MPB, on r2SCAN with the gap of HSE06 run on Y3AlS6 (space group Cmc21) finished: min. wavelength for anomalous dispersion (negative β2) in a waveguide = 685 nm
r2SCAN+rVV10 run on ZnSiSe3 (space group Cm, #8) finished: formation energy with respect to competing phases = 75 meV per atom
r²SCAN run on Na3GaV2O4 (space group R-3m) finished: enthalpy of formation = -1.90 eV atom⁻¹
r2SCAN+rVV10 run on RhIrS3(10-14) surface (space group R-3, #148) finished: surface energy = 1.55 J/m^2
r2SCAN+U run on monoclinic VO2 (space group P2_1/c, #14), no spin finished: atomic volume = 9.7 Å3/atom; vs experiment: VO2 (P21/c): volume = 9.84 Å³/atom (diffraction)
HSE06 run on NaMnAs (space group P4/nmm) finished: computed E_gap = 1.63 eV
HSE06 run on BeS (space group P6_3mc, #186) finished: computed E_gap = 4.58 eV; vs experiment: BeS (F-43m): band gap = 5.5 eV
r2SCAN+U run on LiTiWO4 (space group P4_122, #91) finished: shear elastic modulus = 38 GPa, Young's modulus = 100 GPa
r²SCAN run on Na6Ti7O14 (space group R-3) finished: bulk modulus B = 122 GPa
r²SCAN run on MoPt2(031) surface (space group Immm, #71) finished: vacuum work function = 5.06 eV
AMSET without the carriers' screening of phonons (r2SCAN's bands fitted to HSE06's, with spin-orbit coupling) run on Sr2HfZrN4 (space group R-3m, #166), temperature: 300, bands: hse06, carriers: electrons, doping: 19 finished: n-type Seebeck coefficient S (10¹⁹ cm⁻³, 300 K, AMSET) = -201 μV/K, maximum n-type power factor at room temperature (AMSET) = 12.8 μW/(cm K²), AMSET power factor at room temperature and optimal electron doping along the most favourable axis = 13.7 μW/(cm K²), ratio of the maximum n-type power factor along the best axis to the worst-axis power factor at the same carrier concentration (AMSET, 300 K) = 1.1, ZT at optimal n-type doping (T = 300 K, assumed κL) = 0.36
r²SCAN run on Li2AuTaTe4 (space group C2/m, #12) finished: bulk modulus B = 35 GPa